When MgAg3 [P63/mmc, hexagonal] is calculated with PET-OMat-S (machine-learned potential), the volume is 18.0 Å³/atom. In experiments on MgAg3 (Pm-3m), the volume is 17.34 Å³/atom (diffraction).